According to r2SCAN, TiBa2O4 (P21/c, monoclinic) has a mean atomic volume of 17.8 Å³ per atom. Experiment gives it a volume of 17.65 Å³/atom (diffraction).